Simulation summary

Compound	Space group	Functional	Shear modulus [GPa]	Young's modulus [GPa]	measured
V$_{6}$MnFe$_{3}$	No. 166	r²SCAN	83	207	-
ZnHf$_{2}$Zr$_{3}$Ta$_{2}$O$_{16}$	No. 4	r²SCAN	104	270	-
tiemannite (mercury selenide)	-	r2SCAN+D4	13	36	shear modulus 14.8 GPa (isotropic average of measured elastic constants)
V$_{2}$Mo$_{3}$O$_{14}$	No. 5	r2SCAN+rVV10	21	53	-
Bi2Ti4O11	C2/c	r²SCAN	68	172	-
HfTa8MoGa2	Cccm	r²SCAN	66	177	-
Ca$_{5}$Sm$_{2}$Rh	No. 12	GGA-PBEsol	11	29	-
V$_{2}$O$_{3}$F$_{2}$	No. 12	r2SCAN+U+rVV10	33	86	-